With PBEsol, we obtain for NbIrSi (F-43m) an energy of formation of -0.74 eV per atom.
Calculations on Pt2In3 (P-3m1) with r2SCAN yield a theoretical band gap of 0.00 eV.
With LDA, we obtain for MoW (P4/nmm) (superlattice with 2/2 periodicity) a density of states within about 0.4 eV of the Fermi level of 0.603 states/eV per atom.
Calculations on PtCu3 (I4/mmm) with LAK yield a density of states within about 0.4 eV of the Fermi level of 0.292 states/eV per atom.
With PBEsol+DMFT, we obtain for Ni2N (Pnnm) a largest lasting moment of a d shell in the paramagnet of 0.133 μB, a largest instantaneous moment of a d shell of 1.106 μB and a mass enhancement of the quasiparticles of 1.424.
In experiments on TaCo2Al (Fm-3m), the saturation moment per atom is 0.375 μB (L2_1). With HSE06, we obtain for L21 TaCo2Al a net moment of 0.50 μB per atom.
Calculations on ScInNb2O8 (P2) (superlattice with 1/1 periodicity) with BLYP (remark: doubtful: it includes the strain energy of another functional's geometry) yield an energy of formation of -2.73 eV per atom.
With HSE06, we obtain for LuBiO4 (C2/c) an energy of formation of -1.98 eV per atom.
With HSE06, we obtain for Y2Si3Ge3 (C2/m) (superlattice with 2/2 periodicity) a density of states within about 0.4 eV of the Fermi level of 0.280 states/eV per atom.
Calculations on TiNi2Ge2 (I4/mmm) with PBEsol yield a volume of 13.7 Å³ per atom.
Calculations on Sc2Ir4SnGe (P4/mmm) (1 + 1 superlattice) with SevenNet-0 (machine-learned potential) yield an energy of formation of -0.71 eV per atom.
Calculations on BaZrAs2 (P6_3/mmc) with HSE06 (remark: doubtful: it includes the strain energy of another functional's geometry) yield an energy of formation of -1.30 eV per atom.
Calculations on Sr4NiCo3 (Pmm2) with PBEsol yield an energy of formation of 0.25 eV per atom.
With HSE06, we obtain for Ca2ZrPbO6 (C2/m) an energy of formation of -2.59 eV per atom.
With PBEsol, we obtain for HfTiFe4Al2 (P4/nmm) (superlattice with 2/2 periodicity) a density of 8.347 g/cm³, a mean distance to the nearest neighbour of 2.520 Å, a lattice constant a of 4.138 Å, a lattice constant c of 11.70 Å, a mean distance from Ti to its 8 nearest neighbours of 2.505 Å and a mean distance from Hf to its 8 nearest neighbours of 2.564 Å.
With PBEsol, we obtain for CsKAgF5 (Pmmm) (superlattice with 3/3 periodicity) a density of states within about 0.4 eV of the Fermi level of 0.441 states/eV per atom.
Experiment gives TlAgSe (Pnma) a volume of 25.11 Å³/atom (diffraction). Calculations on TlAgSe (P4/nmm) with HSE06 yield a volume of 26.5 Å³ per atom.
With PBEsol, we obtain for Cu2AuGaSe2S2 (P-42m) (superlattice with 2/2 periodicity) a volume of 20.2 Å³ per atom.
Calculations on Co4Fe2AlGa (Pmmn) (superlattice with 2/2 periodicity) with PBEsol yield a mean distance from Ga to its 8 nearest neighbours of 2.439 Å.
Calculations on In4AlBP2Bi4 (C222) (superlattice with 1/1 periodicity) with r2SCAN+D4 (remark: doubtful: it includes the strain energy of another functional's geometry) yield an energy of formation of 0.09 eV per atom.
Calculations on AsTeS2 (P1) with PBEsol (remark: doubtful) yield a hole mass (harmonic mean over directions) of 0.515 m_e.
With PET-OMat-S (machine-learned potential), we obtain for Cr2Rh (Fd-3m) a shear modulus (Hill average) of 107.9 GPa, a Young's modulus (Hill average) of 279.6 GPa, an elastic constant C11 of 356.3 GPa, an elastic constant C12 of 163.9 GPa, an elastic constant C44 of 116.5 GPa and a Poisson's ratio (Hill average) of 0.296.
With PET-OMAD-S (machine-learned potential), we obtain for In2Au4BiSb (Amm2) (superlattice with 2/2 periodicity) an energy of formation of -0.12 eV per atom.
Calculations on CoPdMnNi (R-3m) (superlattice with 2/2 periodicity) with r2SCAN yield a net moment of 1.67 μB per atom.
Calculations on a sheet of NiO2 (bilayer, 180° twist, O on top of Ni) with HISS yield a theoretical band gap of 3.59 eV.
Calculations on InGaAl2Sb2As2 (P2) (superlattice with 1/1 periodicity) with r2SCAN yield an energy of formation of 0.02 eV per atom.
Calculations on Hf4Mo (C2/m) with AM05 (remark: doubtful: it includes the strain energy of another functional's geometry) yield an energy of formation of 0.04 eV per atom.
Calculations on InGaP2 (P3m1) (2 + 2 superlattice) with MACE-MPA-0+D3(BJ) (machine-learned potential) yield a bulk modulus of 74 GPa.
As measured, CdO (Fm-3m) has a volume of 12.94 Å³/atom (diffraction). With PBEsol+D3(BJ), we obtain for rocksalt CdO a volume of 12.6 Å³ per atom.
Calculations on AlGaSe3 (Pmm2) (superlattice with 1/1 periodicity) with r2SCAN+D4 yield a mean electron mass of 0.22 electron masses.
With TASK, we obtain for OsRuAl4 (Pmc2_1) (superlattice with 1/1 periodicity) a density of states within about 0.4 eV of the Fermi level of 0.336 states/eV per atom.
With PBEsol+D3(BJ), we obtain for BaZnO2 (R-3m) an energy of formation of -2.01 eV per atom.